DFT results

C14 Laves phase TaCo<sub>2</sub>, +1% biaxial strain in the (0001) plane by AM05 → volume 12.3 Å³ per atom [measured: unstrained TaCo2 (Fd-3m): volume 12.59 Å³/atom (diffraction)]
C<sub>9</sub>H<sub>9</sub>NO<sub>2</sub> (space group P-1, triclinic), -1.2% biaxial strain in the (001) plane by r2SCAN+D3(BJ) → volume 8.7 Å³ per atom [measured: unstrained C9H9NO2 (P-1): volume 9.22 Å³/atom (150 K, diffraction)]
antimony(V) chloride (space group P6<sub>3</sub>/mmc, hexagonal) by HSE06+D3 → volume 33.1 Å³ per atom [measured: volume 31.50 Å³/atom (diffraction)]
2H-NbSe2 (space group P63/mmc), +2% uniaxial strain along [11-20] by DFT (LDA) → volume 21.2 Å³ per atom [measured: unstrained NbSe2 (P63/mmc): volume 21.44 Å³/atom (diffraction)]
SrIr<sub>4</sub>P<sub>3</sub> (space group P4/mmm, tetragonal) by BLYP → volume 18.3 Å³ per atom
CoCu<sub>3</sub>Al<sub>6</sub> (space group P3m1, trigonal) by r2SCAN-L → volume 14.2 Å³ per atom
La<sub>2</sub>Bi<sub>2</sub>In<sub>2</sub>O (space group I4/mmm, tetragonal) by optB86b-vdW → volume 28.9 Å³ per atom
C<sub>5</sub>H<sub>4</sub>N<sub>2</sub>O<sub>2</sub> (space group P2<sub>1</sub>/m, monoclinic) by r2SCAN+D3(BJ) → volume 9.5 Å³ per atom [measured: volume 10.17 Å³/atom (293 K, diffraction)]
Ni<sub>2</sub>PtAl<sub>3</sub> (space group P3m1, trigonal), -1% biaxial strain in the (10-10) plane by hybrid DFT (HSE06) → volume 13.4 Å³ per atom
Co3NiAl4 (space group Im-3m) by MACE-MPA-0 (machine-learned potential) → volume 11.7 Å³ per atom
CsKGe2As2 (space group P3m1) by DFT-PBEsol → volume 28.6 Å³ per atom
Mg<sub>2</sub>La<sub>2</sub>Sb<sub>2</sub>N (space group I4/mmm, tetragonal) by DFT (r2SCAN) → volume 24.2 Å³ per atom
Ni<sub>3</sub>Au<sub>2</sub>Zn<sub>3</sub> (space group P-4m2, tetragonal), -1.5% uniaxial strain along [001] by CHGNet 0.3.0 (machine-learned potential) → volume 13.8 Å³ per atom
SnV<sub>2</sub>S<sub>5</sub>Te (space group P3m1, trigonal) by r2SCAN+D3(BJ) → volume 20.3 Å³ per atom
Nb<sub>2</sub>CuCS<sub>2</sub> (space group P3m1, trigonal) by DFT (r2SCAN) → volume 14.7 Å³ per atom
Ca<sub>2</sub>RuPdZn (space group Imm2, orthorhombic) by DFT-PBEsol → volume 20.1 Å³ per atom
TiRuRhAl (space group F-43m, cubic), -2.4% biaxial strain in the (110) plane by PET-MAD-S 1.6 (machine-learned potential) → volume 13.5 Å³ per atom
W<sub>2</sub>MoCo<sub>3</sub> (space group Pmm2, orthorhombic), +1.2% biaxial strain in the (010) plane by DFT-PBEsol → volume 12.9 Å³ per atom
Be3Hg3SeTe5 (space group P3m1) by SCAN+rVV10 → volume 26.9 Å³ per atom
hexagonal Laves phase YOs<sub>2</sub> by DFT (r2SCAN) → volume 17.9 Å³ per atom
Te2As2Se (space group R-3m) by PET-MAD-S 1.6+D3(BJ) (machine-learned potential) → volume 26.6 Å³ per atom
Ga<sub>4</sub>In<sub>3</sub>N<sub>7</sub> (space group R3m, rhombohedral) by DFT (r2SCAN) → volume 10.8 Å³ per atom
Hf<sub>2</sub>PtTe<sub>6</sub> (space group R-3, rhombohedral) by r2SCAN+D3(BJ) → volume 30.0 Å³ per atom
4H-germanium carbide, -1.5% uniaxial strain along [0001] by r2SCAN+D3(BJ)-ATM → volume 11.7 Å³ per atom
Pt<sub>4</sub>AuCu<sub>5</sub> (space group P4/mmm, tetragonal) by EAM (force field) → volume 13.1 Å³ per atom
ordered Sn<sub>0.5</sub>Ge<sub>2.5</sub>Pb (space group Pmm2, orthorhombic) by MACE-MPA-0 (machine-learned potential) → volume 29.0 Å³ per atom
tungsten digermanide (space group I4/mmm, tetragonal), +2.4% biaxial strain in the (001) plane by PET-MAD-S 1.6 (machine-learned potential) → volume 15.6 Å³ per atom
Cd<sub>3</sub>Sn<sub>2</sub>Se<sub>2</sub>Te<sub>3</sub> (space group C2/m, monoclinic), +1.5% biaxial strain in the (001) plane by hybrid DFT (HSE06) → volume 28.4 Å³ per atom
GeSb2Se4 (space group I-4m2) by MACE-MPA-0 (machine-learned potential) → volume 26.5 Å³ per atom
ordered La<sub>2</sub>Ru<sub>2</sub>Al<sub>0.5</sub>Ga<sub>0.5</sub> (space group C2, monoclinic), -1.2% biaxial strain in the (100) plane by DFT-PBEsol → volume 21.0 Å³ per atom
β-gallium monosulfide (space group P6<sub>3</sub>/mmc, hexagonal), +0.75% uniaxial strain along [11-20] by HSE06+D3 → volume 22.1 Å³ per atom [measured: unstrained GaS (P63/mmc): volume 21.57 Å³/atom (diffraction)]
Sr3MgFe2O9 (space group P-3m1), -4.5% biaxial strain in the (0001) plane by DFT (r2SCAN) → volume 10.6 Å³ per atom